* ordered Ga0.75Al0.25Sb in Pmm2, point defect Te_Sb (next to 2 Al and 2 Ga), substituted fraction x = 1/16: r2SCAN theoretical largest energy gap near the Fermi level 0.566 eV, theoretical occupied-unoccupied gap 0.000 eV
* hexagonal Ge2Sb2Te5 in P-3m1: optB88-vdW theoretical largest energy gap near the Fermi level 0.370 eV, theoretical occupied-unoccupied gap 0.370 eV; vs experiment: optical gap 0.5 eV (hexagonal)
* macedonite (PbTiO3), point defect V_Pb^0, 30 atoms/cell: HSE06 theoretical largest energy gap near the Fermi level 1.440 eV, theoretical occupied-unoccupied gap 1.376 eV
* BiSbSeTe2, sheet: LDA theoretical largest energy gap near the Fermi level 0.690 eV, theoretical occupied-unoccupied gap 0.690 eV
* ordered Cd0.25Zn0.75O in P3m1: HSE03 theoretical largest energy gap near the Fermi level 1.319 eV, theoretical occupied-unoccupied gap 1.319 eV; vs experiment: Cd0.25Zn0.75O (alloy, P63mc): band gap 2.46 eV (film, near-band-edge luminescence)
* ordered CdS0.5Se0.5 in R3m: HSE06@PBE theoretical largest energy gap near the Fermi level 1.524 eV, theoretical occupied-unoccupied gap 1.524 eV
* tetragonal YOCl in P4/nmm, point defect Ba_Y, substituted fraction x = 1/8: r2SCAN theoretical largest energy gap near the Fermi level 5.414 eV, theoretical occupied-unoccupied gap 0.000 eV
* SrBaF4 in P4/mmm, neutral Sr-on-Ba antisite, 24-atom cell: PW91 theoretical largest energy gap near the Fermi level 6.532 eV, theoretical occupied-unoccupied gap 6.532 eV
* SnSi5C6 in P3m1: PBE0 theoretical largest energy gap near the Fermi level 2.331 eV, theoretical occupied-unoccupied gap 2.331 eV
* CdZnSeS in Pmm2: PBE theoretical largest energy gap near the Fermi level 0.888 eV, theoretical occupied-unoccupied gap 0.888 eV; vs experiment: Cd0.5Zn0.5S0.5Se0.5 (wurtzite, P63mc): band gap 2.43 eV (film, 300 K, optical transmission)
* 1T-SnSe2 in P-3m1, neutral Cu interstitial, 27-atom cell: PBEsol+D3(BJ)+U theoretical largest energy gap near the Fermi level 0.476 eV, theoretical occupied-unoccupied gap 0.000 eV; vs experiment: undoped SnSe2 (P-3m1): band gap 1.05 eV (approximate value)
* CuGaI4 in I-4, neutral Ga-on-Cu antisite, 30-atom cell: PBEsol theoretical largest energy gap near the Fermi level 1.462 eV, theoretical occupied-unoccupied gap 1.462 eV